DFT results

LDA run on La2Ag2SiGa (#156) finished: computed band gap = 0.0 eV
PBEsol run on TaSb2 (I4/mmm), on the lattice of HfSb2 finished: computed band gap = 0.0 eV [experiment: unstrained TaSb2 (C2/m): band gap 0 eV (a metal, no gap)]